Crystal	Symmetry	System	measured	Functional	Mean hole mass in HSE06 [mₑ]
orthorhombic ZnAs	-	-	-	HSE06 with spin-orbit coupling where it matters, averaged at 300 K, over all directions	0.32
Ag2ZnGeTeS3	Cm	-	-	HSE06 with spin-orbit coupling where it matters, averaged at 300 K, over all directions	0.82
CdCu2SiTe2S2	C2	-	-	HSE06 with spin-orbit coupling where it matters, averaged at 300 K, over all directions	0.41
Ca2P2Se6	P21/c	-	-	HSE06 with spin-orbit coupling where it matters, averaged at 300 K, over all directions	1.75
scheelite WSrO4	I4_1/a	carriers: holes	-	HSE06 with spin-orbit coupling where it matters, averaged at 300 K, over all directions	3.69
Ga2GeS4	C2/m	-	-	HSE06 with spin-orbit coupling where it matters, averaged at 300 K, over all directions	0.31
Cd2GeSiP4	I-4	-	-	HSE06 with spin-orbit coupling where it matters, averaged at 300 K, over all directions	0.42
GeSiTe3	P2_1/c	carriers: holes	-	HSE06 with spin-orbit coupling where it matters, averaged at 300 K, over all directions	1.35
SrB2S4	P2_1/c	-	-	HSE06 with spin-orbit coupling where it matters, averaged at 300 K, over all directions	1.57
SnAu2HgSeS3	Cm	-	-	HSE06 with spin-orbit coupling where it matters, averaged at 300 K, over all directions	0.67
Ga2SiS	I-42d	-	-	HSE06 with spin-orbit coupling where it matters, averaged at 300 K, over all directions	0.76
AlZnAsS	R3m	-	-	HSE06 with spin-orbit coupling where it matters, averaged at 300 K, over all directions	0.45
Ag3Ge5P6	I-43m	-	-	HSE06 with spin-orbit coupling where it matters, averaged at 300 K, over all directions	0.67
HgAg2GeTe3S	Cm	-	-	HSE06 with spin-orbit coupling where it matters, averaged at 300 K, over all directions	0.30
2H-WS2	P63/mmc	carriers: holes	WS2 (single-layer 2H, P63/mmc): hole mass = 0.45 m_e (monolayer, doped, 85 K, ARPES)	HSE06 with spin-orbit coupling where it matters, averaged at 300 K, over all directions	0.62